Simulation summary

silver chromium disulfide (R3m, no. 160), -1% biaxial strain in the (0001) plane | PBEsol | volume: 17.2 Å3/atom [experiment: unstrained AgCrS2 (R3m): volume = 17.93 Å³/atom (4 K, diffraction)]